Computed values

Within HSE06@PBE, Ge₂BiSbS₅ (Cm) is found to have a computed smallest direct gap of 0.810 eV. MoWSe₂Te₂ (P3m1) (+1.5% uniaxial strain along [11-20]) was studied in DFT-LDA, where its computed smallest direct gap equals 1.075 eV. Within DFT-LDA, YSiGeTaO₈ (I4̄m2) is found to have a computed smallest direct gap of 3.773 eV. In the lab, unstrained PbSe0.5Te0.5 (alloy, Fm-3m) shows a band gap of 0.3 eV (300 K, optical gap). Within revPBE, ordered PbSe₀.₅Te₀.₅ (R3̄m) (+0.5% biaxial strain in the (0001) plane) is found to have a computed smallest direct gap of 0.694 eV. When CdS (F-43m) is measured, the band gap is 2.53 eV (zincblende). Within B3PW91, zinc-blende CdS (F4̄3m) is found to have a computed smallest direct gap of 2.336 eV. ordered Hf₀.₅Ti₀.₅O₂ (I4̄m2) (-1% uniaxial strain along [001]) was studied in r²SCAN, where its computed smallest direct gap equals 2.957 eV. Within GGA-PBEsol, InCuCl₄ (R3̄m) is found to have a computed smallest direct gap of 1.028 eV. Within HSE06@PBE, Al₂GaSbAs₂ (I4̄m2) (at 2 GPa) is found to have a computed smallest direct gap of 1.671 eV. In experiments on AlGa2N3 (alloy, P63mc), the band gap is 4.09 eV (film, photoluminescence peak). AlGa₂N₃ (P3m1) was studied in PBE+D3(BJ), where its computed smallest direct gap equals 2.176 eV. As measured, Lu2Si2O7 (C2/m) has an optical gap of 7.15 eV (10 K, exciton peak in synchrotron VUV luminescence excitation). Lu₂Si₂O₇ (P2₁/m) was studied in HSE, where its computed smallest direct gap equals 6.996 eV. In the lab, InGaO3 (C2/m) shows a band gap of 3.3 eV (β-Ga2O3 type, approximate). InGaO₃ (C2/m) was studied in HSE06@PBE, where its computed smallest direct gap equals 3.074 eV. Within GW (G0W0@PBE), LiBS₂ (R3m) is found to have a computed smallest direct gap of 2.315 eV. K2PbSnCl6 (P4/mmm) was studied in r²SCAN, where its computed smallest direct gap equals 1.603 eV. A sheet of HfTiAs2Br2 was studied in HSE, where its computed smallest direct gap equals 2.121 eV. GeSi2O6 (C222) was studied in GGA-PBE, where its computed smallest direct gap equals 4.545 eV. Within HSE06@PBE, InAsO₄ (P3₁21) is found to have a computed smallest direct gap of 4.303 eV.